DFT results

Within r2SCAN, BCo2Fe2 [P2_1/m] (remark: the magnetic order is undecided) is found to have a net spin moment of 1.60 Bohr magnetons per atom.

N5TiZr3 [Cmcm] was studied in r2SCAN, where its average volume per atom equals 11.6 Å^3/atom.

Within HSE06, FeH2MnNi2O12Te2 [P2_1] is found to have a mean AM spin splitting at the HSE06 level of 0.029 eV.

CuF8W [P-1] was studied in r2SCAN+rVV10, where its mass density equals 4.74 g cm⁻³, its signed distance to the hull of all other phases (positive above) equals 49 meV atom⁻¹ and its energy of cohesion equals 4.50 eV/atom.

MoN3Na3 [Cmc2_1] was studied in r2SCAN, where its shear elastic modulus equals 31 GPa and its Young's modulus E equals 79 GPa.

Within diffusion Monte Carlo on cohesion (with LDA's fixed nodes), BI6Na3 [C2/m] is found to have a cohesive energy E_coh from diffusion quantum Monte Carlo of 2.62 eV/atom.

As measured, GeO2 (amorphous) has a Young's modulus of 43 GPa. As measured, GeO2 (amorphous, vitreous) has a shear modulus of 18.1 GPa (298 K). Within r2SCAN, GeO2 [I41/amd] is found to have a shear elastic modulus of 100 GPa and a Young's modulus E of 257 GPa.

Within r2SCANh, Mg3W2H18 [P-3] is found to have a calculated bandgap of 5.32 eV.

The (100) surface of K16LiCaV8Mn6H48 [Fm-3m] was studied in r2SCAN+rVV10, where its surface energy per unit area equals 0.54 J m⁻².

NaMgIr4 [F-43m] was studied in r2SCAN, where its mass density equals 13.63 g cm⁻³, its signed distance to the hull of all other phases (positive above) equals 189 meV atom⁻¹, its energy of cohesion equals 5.22 eV/atom and its Fermi-level density of states equals 1.05 per eV per atom.

MoSbO4 [Cc] was studied in r2SCAN+U, where its bulk elastic modulus equals 73 GPa.

Within HSE06, CrMg6O7 [C2/m] is found to have a calculated bandgap of 4.14 eV.

Within r2SCAN+rVV10, BiNbSe4 [P3] is found to have a calculated bandgap of 0.00 eV.

Within r2SCAN, Mg3NiAlMo6N12 [P312] (remark: the magnetic order is undecided) is found to have a largest atomic magnetic moment of 1.48 Bohr magnetons, a Js of 0.10 T, an absolute spin polarisation at the Fermi level of 2 % and an energy change from FM to the most stable non-FM ordering of 0.0 meV per magnetic atom.

SrCr3Ga5 [P4/nmm] was studied in r2SCAN (remark: the magnetic order is undecided), where its largest atomic magnetic moment equals 3.02 Bohr magnetons, its Js equals 0.00 T and its absolute spin polarisation at the Fermi level equals 0.00 %.

Within r2SCAN, Ga2RuO6 [P321] is found to have a net spin moment of 0.01 Bohr magnetons per atom.

TaRe4C5 [Amm2] was studied in r2SCAN, where its bulk elastic modulus equals 413 GPa.

In the lab, GeS2 (I-42d) shows a volume of 22.88 Å³/atom (diffraction). GeS2 [Ibam] (spin-restricted) was studied in r2SCAN+rVV10, where its average volume per atom equals 25.7 Å^3/atom.

When MnO (Fm-3m) is measured, the volume is 10.98 Å³/atom (diffraction). MnO [Pca21] was studied in r2SCAN+U, where its average volume per atom equals 13.5 Å^3/atom.

2H-S2W (scheme: MBD-FI, parts: layers) was studied in HSE06+TS (on r2SCAN+D4's structures), where its HSE06+TS exfoliation energy equals 34.3 meV Å⁻².

Within r2SCAN, B4MnSc [Pbam] is found to have a mass density of 4.51 g cm⁻³, a signed distance to the hull of all other phases (positive above) of -28 meV atom⁻¹, an energy of cohesion of 6.05 eV/atom and a Fermi-level density of states of 0.25 per eV per atom.

CrInS5Zn2 [I4_122] was studied in r2SCAN+rVV10, where its calculated Eg^dir equals 1.03 eV.

Within r2SCAN, the (10-10) surface plane of Cr2N [P-31m] is found to have a surface energy per unit area of 2.18 J m⁻².

Within r2SCAN, SrAl3B [Cmmm] is found to have a net spin moment of 0.00 Bohr magnetons per atom.

BaAl2ZrO6 [P-1] was studied in PET-MAD, harmonic, on a structure that the potential relaxed and DFT didn't, where its lowest Γ-point optical phonon frequency from a machine-learned potential (negative if imaginary) equals 56 cm^-1, its ω_max(Γ) (MLIP, no LO-TO splitting) equals 907 cm^-1, its lowest phonon frequency at cell-doubling wavevectors from a machine-learning potential (negative if imaginary) equals 51 cm^-1, its largest imaginary phonon frequency from a machine-learning potential (given as negative, 0 if none) equals 0 cm^-1, its highest phonon frequency from a machine-learned interatomic potential equals 959 cm^-1 and its average phonon frequency from a machine-learning interatomic potential equals 393 cm^-1.

MgCoPdO3 [P2/m] was studied in r2SCAN+U, where its mass density equals 6.60 g cm⁻³, its signed distance to the hull of all other phases (positive above) equals 29 meV atom⁻¹ and its Fermi-level density of states equals 0.08 per eV per atom.

LiO6VW [P-1] was studied in r2SCAN+rVV10, where its mass density equals 5.45 g cm⁻³, its signed distance to the hull of all other phases (positive above) equals 13 meV atom⁻¹ and its energy of cohesion equals 5.98 eV/atom.

CGe [Pmma] was studied in r2SCAN+rVV10, where its average volume per atom equals 16.7 Å^3/atom.

CuLiO4V [Imma] was studied in r2SCAN, where its mass density equals 4.34 g cm⁻³, its signed distance to the hull of all other phases (positive above) equals 5 meV atom⁻¹ and its energy of cohesion equals 5.10 eV/atom.

Al2FeGa [P4_2/mnm] was studied in r2SCAN, where its net spin moment equals 0.00 Bohr magnetons per atom.

GdO6Sc3 [Ia-3] was studied in r2SCAN, where its formation energy from the elements equals -3.78 eV/atom.

C2Mg19N8S2Te [P6_3/mmc] was studied in r2SCAN, where its mass density equals 2.85 g cm⁻³ and its energy of cohesion equals 3.76 eV/atom.